Calculated properties

At the HSE level, Al3As6Ga4P (R3m, No. 160) (+1.5% uniaxial strain along [0001]) shows a cell length a of 3.986 Å, a unit-cell edge length c of 69.56 Å, a calculated density of 4.373 g cm⁻³, a nearest-neighbor distance averaged over all atoms of 2.445 Å, a min. Ga–1NN distance of 2.396 Å and a longest Ga bond length in the first coordination shell of 2.485 Å.

According to PBEsol+SOC, LaSc2In (P4/mmm) has a near-Fermi-level density of states (DOS, window half-width ≈ 0.2 eV) of 0.944 states/eV per atom.

According to mBEEF, CoFeSi2 (P4/mmm, No. 123) has an average volume per atom of 10.2 Å^3/atom.

In experiments on Ag2BaSe4Si (I-42m), the band gap is 1.83 eV (tetragonal). At the HSE level, Ag2BaSe4Si (I-42m, No. 121) shows a theoretical electronic band gap of 1.25 eV.

According to PBEsol+U, As6Mg4PV (Cm, No. 8) has an average volume per atom of 24.6 Å^3/atom.

According to GGA-PBEsol, L10 MnPd (P4/mmm) (+0.5% biaxial strain in the (001) plane) has a theoretical electronic band gap of 0.00 eV.

At the PET-OMat-S (machine-learned potential) level, AuCo2Cu (P4/mmm, No. 123) shows an elastic constant C44 of 86.11 GPa, a Poisson's ratio νH in the Hill approximation of 0.347, a longitudinal wave speed cL in a polycrystal of 4.490 km s⁻¹, a transverse acoustic velocity vT in polycrystalline form of 2.171 km s⁻¹ and a Debye temperature ΘD from the average sound velocity of 308.8 K.

According to GGA-PBEsol, V5Pt (Cmmm) (remark: without LO-TO splitting) has a highest optical phonon frequency at Γ of 325 1/cm.

According to HSE, I6SnZr (R-3, No. 148) has an average volume per atom of 41.6 Å^3/atom.

When unstrained GaAs (F-43m) is measured, the highest zone-centre phonon is 269.1 cm⁻¹ (polycrystal, 295 K, micro-Raman). At the DFT-LDA level, GaAs (P42/mnm) (+3.6% biaxial strain in the (001) plane, other dimensions held) (remark: without LO-TO splitting) shows a highest optical phonon frequency at Γ of 263 1/cm.

In experiments on unstrained NTi (rock-salt (B1), Fm-3m), the band gap is 0 eV (a metal, no gap). According to HSE, NTi (+2.4% biaxial strain in the (111) plane, other dimensions held) has a theoretical electronic band gap of 0.00 eV.

According to GGA-PBEsol, ordered Mg0.5Cd1.5GeO4 (R-3m, No. 166) has a bulk modulus B of 156 GPa.

At the r2SCAN+D4 level, InGa3Te2Se2 (R3m) (-0.5% biaxial strain in the (0001) plane) shows a theoretical smallest direct gap of 0.643 eV.

According to PET-OMAD-S (machine-learned potential), Ge2SSnTe2 (P3m1, No. 156) (at 4 GPa) has an average volume per atom of 23.5 Å^3/atom.

At the r2SCAN+rVV10 level, ZrSc2Fe3Pt6 (C2/m) shows a near-Fermi-level density of states (DOS, window half-width ≈ 0.4 eV) of 0.420 states/eV per atom, a spin polarization P close to the Fermi level of -68.66 % and a max. atomic spin moment ms of 2.890 μ_B.

According to GGA-PBEsol, CInTa2 (P63/mmc, No. 194) has a theoretical electronic band gap of 0.00 eV.

According to GGA-PBEsol, Al2Cs2N2S (C2/m, No. 12) has an E_f of -0.83 eV atom⁻¹.

According to r2SCAN+SOC, AuMg2Zn3 (R-3m, No. 166) has an E_f of -0.30 eV atom⁻¹.

According to RS-DDH, In2AlP2As (P3m1) (-0.5% biaxial strain in the (0001) plane) has a theoretical smallest direct gap of 1.608 eV.

According to WC, Na2HgBr2I2 (P1) (remark: doubtful: it includes the strain energy of another functional's geometry) has an E_f of -1.07 eV atom⁻¹.

In the lab, O3TiZn (R-3) shows a density of 5.16 g/cm³. At the r²SCAN level, O3TiZn (P-1, No. 2) shows a cell length a of 5.459 Å, a unit-cell edge length b of 5.493 Å, a unit-cell edge length c of 5.725 Å, a calculated density of 3.795 g cm⁻³ and a nearest-neighbor distance averaged over all atoms of 1.846 Å.

According to r2SCAN+rVV10, Co5Nb (F-43m, No. 216) (at 6 GPa) has an average volume per atom of 11.6 Å^3/atom.

According to r²SCAN, ordered CuInTe1.5S0.5 (C2, No. 5) (remark: without LO-TO splitting) has a highest optical phonon frequency at Γ of 276 1/cm.

Measurements on As2GeZn (I-42d) find a formation enthalpy of -73.2 kJ/mol. At the HSE level, chalcopyrite As2GeZn (I-42d, No. 122) shows an E_f of -0.24 eV atom⁻¹.

According to GGA-PBEsol, Ga2BiSbSe8 (Cmmm) has an E_f of -0.02 eV atom⁻¹.

According to HSE03, C4Hf3Nb (Pm-3m, No. 221) (remark: without LO-TO splitting) has a highest optical phonon frequency at Γ of 604 1/cm.

At the HSE level, F6MoSr (P312, No. 149) shows a theoretical electronic band gap of 2.28 eV.

At the DFT-LDA level, RuNiPt2 (Fm-3m) (on the lattice of RuNiAl2) shows a magnetic moment of 0.31 μB per atom.

At the PBEsol+DMFT level, MoTaW2 (Imm2, No. 44) shows a theoretical electronic band gap of 0.00 eV.

At the GGA-PBEsol level, Cu2MnSiSe4 (I-42m) shows an average volume per atom of 21.0 Å^3/atom.

According to HSE06+D3, F2O6P2Te (P-3, No. 147) (-1% biaxial strain in the (0001) plane) has an average volume per atom of 14.4 Å^3/atom.

At the GGA-PBEsol level, W2MoPt (P4/mmm) shows a near-Fermi-level density of states (DOS, window half-width ≈ 0.2 eV) of 0.789 states/eV per atom, an isotropic shear modulus μ (Hill approximation) of 133.5 GPa, an E_VRH of 350.1 GPa, an elastic constant C11 of 410.2 GPa, an elastic constant C12 of 259.1 GPa and an elastic constant C13 of 258.9 GPa.